Simulation summary

crystal; symmetry; case; measured; method; result
ScInS₂; No. 160; under 2 GPa; -; hybrid DFT (HSE06); "lattice constant a 3.683 Å; lattice constant c 22.39 Å; density 4.241 g/cm³; mean distance to the nearest neighbour 2.701 Å; shortest distance from In to its first shell of neighbours 3.093 Å; longest distance from In to its first shell of neighbours 3.151 Å"
MgMnRu₂; No. 166; biaxial ε_∥ = -1.5%, (0001) plane; -; DFT-PBEsol; "lattice constant a 4.166 Å; lattice constant c 10.44 Å; density 8.934 g/cm³; mean distance to the nearest neighbour 2.557 Å; shortest distance from Mg to its first shell of neighbours 2.560 Å; longest distance from Mg to its first shell of neighbours 2.603 Å"
La₄BiS₇; No. 115; -; -; DFT (r2SCAN); "lattice constant a 4.113 Å; lattice constant c 17.19 Å; density 5.646 g/cm³; mean distance to the nearest neighbour 2.909 Å; shortest distance from Bi to its first shell of neighbours 2.909 Å; longest distance from Bi to its first shell of neighbours 2.909 Å"
WC-type molybdenum monocarbide; -; biaxial ε_∥ = -0.75%, (0001) plane; "unstrained MoC (WC type, P-6m2): density = 8.774 g/cm³ (298 K, theoretical, from lattice constants); unstrained MoC (simple hexagonal, P-6m2): a = 2.9, c = 2.81 Å"; DFT (r2SCAN); "lattice constant a 2.889 Å; lattice constant c 2.826 Å; density 8.778 g/cm³; mean distance to the nearest neighbour 2.186 Å; shortest distance from Mo to its first shell of neighbours 2.186 Å; longest distance from Mo to its first shell of neighbours 2.186 Å"
YZnSn; No. 194; -; -; DFT (r2SCAN); "lattice constant a 4.553 Å; density 6.708 g/cm³; mean distance to the nearest neighbour 2.830 Å"
C₁₆H₂₄Cl₂N₂O₄; No. 2; biaxial ε_∥ = +1%, (001) plane; C16H24Cl2N2O4 (P-1): a = 5.124, b = 8.706, c = 10.451 Å (on the paper's own axes); HSE06+D3; "lattice constant a 5.255 Å; lattice constant b 8.818 Å; lattice constant c 10.20 Å; density 1.494 g/cm³; mean distance to the nearest neighbour 1.150 Å; shortest distance from O to its first shell of neighbours 1.241 Å"
K₄Ca₄AsP₃; No. 107; -; -; hybrid DFT (HSE06); "lattice constant a 10.09 Å; lattice constant b 10.09 Å; lattice constant c 15.09 Å; density 2.094 g/cm³; mean distance to the nearest neighbour 3.010 Å"
Cu₃Sb₄; No. 12; under 7.5 GPa; -; DFT-PBEsol; "lattice constant a 12.06 Å; lattice constant b 4.081 Å; lattice constant c 5.680 Å; density 8.646 g/cm³; mean distance to the nearest neighbour 2.622 Å; mean distance from the Cu site to its first shell of neighbours 2.703 Å"